* Ge1 O4 Si1 (P21/c), uniaxially strained by -1% along [001]: GGA-PBEsol reciprocal of the direction-averaged inverse hole effective mass 1.284 m0, strain energy 0.790 meV per atom, uniaxial tensile stress (negative in compression) -2.894 GPa
* C8 Nb3 Ta5 (R-3m): MACE-MPA-0 (machine-learned potential) wavenumber of the lowest-lying optical phonon at the Brillouin zone centre (negative if imaginary) 61.34 cm⁻¹
* Cr1 Re2 (P-3m1): LAK calculated band-gap energy 0.0 eV
* gamma-TaNO, uniaxially strained by +1.6% along [001]: GGA-PBEsol lattice parameter a 13.03 angstrom, lattice constant b 3.856 angstrom, cell parameter along the c axis 6.806 angstrom, calculated density 8.648 g/cm³, nearest-neighbor distance averaged over all atoms 1.950 angstrom, shortest N–neighbor distance in the first coordination shell 1.915 angstrom; vs experiment: TaNO (C2/m): a = 12.931, b = 3.874, c = 6.698 Å (powder X-ray diffraction, on the paper's own axes)
* C2 N3 Ti4 V1 (R3m): PET-MAD-S 1.6 (machine-learned potential) (remark: without LO-TO splitting) highest-frequency Γ mode without LO–TO splitting 658 cm⁻¹
* Hf1 O8 Zr3 (C222), -1.5% biaxial strain parallel to (100): GGA-PBE calculated E_g^dir 3.917 eV
* Ir2 Ni1 Si4 V1 (Pm), with the lattice vectors of TiIr2NiSi4: GGA-PBE N(E) within ~0.2 eV of E_F 0.492 states/eV per atom
* Mo1 Re1 (P3m1), external pressure of 8 GPa: GGA-PBE N(E) within ~0.2 eV of E_F 1.114 states/eV per atom, mean Fermi speed 3.752 10⁵ m/s
* Al3 As4 Bi1 Ga2 (R3m): GGA-PBE mean atomic volume 25 Å³/atom
* InBi (P63/mmc): GGA-PBEsol mean Fermi speed 7.789 10⁵ m/s
* La1 O2 (Fm-3m), external pressure of 4 GPa: PET-OMat-S (machine-learned potential) mean atomic volume 15 Å³/atom
* S1 Se1 W1 (P-6m2), +2% (0001) biaxial strain, out-of-plane dimension fixed: PBE+D3(BJ) nearest-neighbor distance averaged over all atoms 2.485 angstrom, shortest Se–neighbor distance in the first coordination shell 2.534 angstrom, longest Se–X distance (X = first-shell neighbor) 2.534 angstrom
* Pd2 Si1 (P63/mmc), external pressure of 6 GPa: PET-MAD-S 1.6 (machine-learned potential) mean atomic volume 14 Å³/atom; vs experiment: Pd2 Si1 (P-62m) at ambient pressure: volume = 13.94 Å³/atom (diffraction)
* As1 C2 Cl1 Co4 (P-6m2): r²SCAN mean atomic volume 11 Å³/atom
* Ge1 O2 Zn1 (C2/m), external pressure of 3 GPa: HSE06@PBE calculated E_g^dir 2.671 eV
* Cu1 Pt1 (P-6m2): MEAM (force field) mean atomic volume 14 Å³/atom